Calculated properties

We ran PET-OMat-S (machine-learned potential) on Ga₃AlN₂P₂ [P3m1] (biaxially strained by +2% in the (112̄0) plane) and found that its volume is 16.5 Å3/atom. We ran DFT-PBEsol on SrHfO₃ [Imma] (ε_[100] = +0.5%, uniaxial) and found that its lattice parameter a is 5.785 Å, its lattice parameter b is 8.083 Å, its c-axis lattice parameter is 5.767 Å, its ρ is 7.738 g/cm³, its mean nearest-neighbour (NN) spacing is 2.154 Å and its distance from strontium to the closest atom in its first coordination shell is 2.495 Å. In the lab, unstrained SrHfO3 (perovskite) shows a density of 7.74 g/cm³ (from unit-cell volume). We ran MACE-MPA-0+D3(BJ) (machine-learned potential) on Hg₂TeO₃ [Pma2] and found that its volume is 20.8 Å3/atom. In experiments on it, the volume is 19.69 Å³/atom (diffraction). We ran PW91 on CsAg₂In₂As₃ [P4̄m2] (biaxially strained by +1.5% in the (001) plane) and found that its theoretical energy gap is 0.00 eV. When VTa₂NbN₄ [P3m1] (pressure: 3 GPa) is calculated with DFT-PBE, the volume is 12.4 Å3/atom. We ran PBE+U on Cd₃Cr₂Si₄O₁₄ [C2] and found that its lattice parameter a is 13.50 Å, its lattice parameter b is 9.261 Å, its c-axis lattice parameter is 4.387 Å and its β (conventional cell) is 91.30 deg. When Pd₆SnGeSi [P6̄] is calculated with DFT-r2SCAN, the DOS within ~0.2 eV of EF is 0.207 states/eV per atom. When Ca₃Mn₂O₆ [R3̄c] is calculated with PBE+U, the largest local magnetic moment (spin contribution) is 4.530 Bohr magnetons. When HfTaSi₄ [F222] is calculated with SCAN, the DOS within ~0.2 eV of EF is 0.218 states/eV per atom. We ran HSE06@PBE on ZrP2S6 [Fdd2] (+2.4% biaxial strain in the (100) plane) and found that its theoretical energy gap is 3.11 eV. We ran DFT-PBE on La2PtPdBi2 [R3m] and found that its B0 is 73 GPa. We ran GW (G0W0 from PBE) on Cs₂BaSnI₆ [P4/m] and found that its theoretical energy gap is 2.67 eV. We ran DFT (LDA) on TiVO₄ [I4̄m2] (biaxially strained by -1.5% in the (001) plane) and found that its DOS within ~0.2 eV of EF is 0.524 states/eV per atom, its near-EF spin polarization is 82.77 %, its largest local magnetic moment (spin contribution) is 0.770 Bohr magnetons, its E_strain is 4.621 meV atom⁻¹ and its average in-plane stress (σxx + σyy)/2 (tensile > 0) is -4.410 GPa. We ran B3LYP on tetradymite-type Sb₂SeTe₂ (ε_[112̄0] = +1.5%, uniaxial) (remark: doubtful: the gap is so narrow that the bands may be crossed or inverted) and found that its theoretical lowest direct bandgap is 0.039 eV. As measured, unstrained Sb2SeTe2 (R-3m) has a band gap of 0.34 eV (296 K, optical transmission). When Li₂Mg₂NP [R3m] is calculated with SevenNet-0 (machine-learned potential), the elastic constant C44 is 59.18 GPa. When InGa₄AlN₆ [Cm] (biaxially strained by -1% in the (010) plane) is calculated with DFT-PBEsol, the volume is 11.7 Å3/atom. When Mo₄S₃Se₄Te [Pm] (+1% [010] uniaxial strain, lateral dimensions fixed) is calculated with GFN1-xTB (tight binding) (remark: doubtful: it relaxed to a cell whose proportions differ from the given one's by over 8%), the E_strain is 0.750 meV atom⁻¹ and the stress along the uniaxial loading direction (positive for tension) is 1.266 GPa. When Ti₅S₈ [C2/m] (biaxially strained by -1.2% in the (001) plane) is calculated with DFT-PBE, the theoretical energy gap is 0.00 eV. When SbVSe₂Te₂ [P2/m] (biaxially strained by +2% in the (100) plane) is calculated with DFT-PBEsol, the DOS within ~0.4 eV of EF is 0.513 states/eV per atom, the largest local magnetic moment (spin contribution) is 1.127 Bohr magnetons and the average in-plane stress (σxx + σyy)/2 (tensile > 0) is 1.692 GPa. We ran SevenNet-0+D3(BJ) (machine-learned potential) on 1T-HfSe₂ (biaxially strained by +0.75% in the (0001) plane) and found that its E_strain is 1.020 meV atom⁻¹ and its average in-plane stress (σxx + σyy)/2 (tensile > 0) is 0.896 GPa. We ran MACE-MPA-0 (machine-learned potential) on ScAlO₃ [R3c] (biaxially strained by +3% in the (0001) plane) and found that its volume is 10.4 Å3/atom. Measurements on unstrained ScAlO3 (Pnma) find a volume of 9.30 Å³/atom (293 K, diffraction). When TaW3S8 [Pmm2] is calculated with r2SCAN+D3(BJ), the volume is 18.3 Å3/atom. We ran BLYP on ZrSi3C2Ge2 [R3m] (at 4 GPa) and found that its DOS within ~0.2 eV of EF is 0.366 states/eV per atom. We ran DFT-r2SCAN on Al₄SbPAs₂ [Pm] (ε_[001] = +1.5%, uniaxial) and found that its lowest zone-center optical phonon frequency (negative if imaginary) is 62.86 cm⁻¹. When Fe₄Co₃Ni [Cmmm] is calculated with DFT (LDA), the volume is 10.6 Å3/atom. We ran DFT-PBEsol on Hf4WSi5 [R-3m] (at 3 GPa) and found that its lattice parameter a is 3.677 Å, its c-axis lattice parameter is 44.95 Å, its ρ is 9.824 g/cm³, its mean nearest-neighbour (NN) spacing is 2.584 Å, its distance from tungsten to the closest atom in its first coordination shell is 2.481 Å and its longest W bond length in the first coordination shell is 2.481 Å. When SrSbSe₃ [R3̄] is calculated with PET-OMAD-S+D3(BJ) (machine-learned potential), the elastic constant C44 is 3.33 GPa and the Poisson's ratio from the Hill-averaged bulk and shear moduli is 0.379. We ran DFT-r2SCAN on ZnCd₂WN₄ [Pc] (biaxially strained by +0.75% in the (001) plane) and found that its lattice parameter a is 5.655 Å, its lattice parameter b is 5.928 Å, its c-axis lattice parameter is 8.857 Å, its ρ is 7.649 g/cm³, its mean nearest-neighbour (NN) spacing is 1.994 Å and its distance from tungsten to the closest atom in its first coordination shell is 1.869 Å. When beta-SnS [Cmcm] is calculated with HSE06@PBE, the theoretical lowest direct bandgap is 1.013 eV. When SnS (orthorhombic, Pnma) is measured, the smallest direct gap is 1.3 eV. We ran DFT-PBEsol on InGa₂As₃ [Imm2] (pressure: 1.5 GPa) and found that its theoretical lowest direct bandgap is 0.167 eV. We ran DFT-PBEsol on Cd2SeTe [P-4m2] (-1.6% biaxial strain in the (001) plane) and found that its lattice parameter a is 4.387 Å, its c-axis lattice parameter is 6.409 Å, its ρ is 5.808 g/cm³, its mean nearest-neighbour (NN) spacing is 2.686 Å, its distance from selenium to the closest atom in its first coordination shell is 2.654 Å and its longest Se bond length in the first coordination shell is 2.654 Å. When CdZnMnO4 [P4122] is calculated with PBE+U, the net magnetic moment μ is 0.43 μB per atom.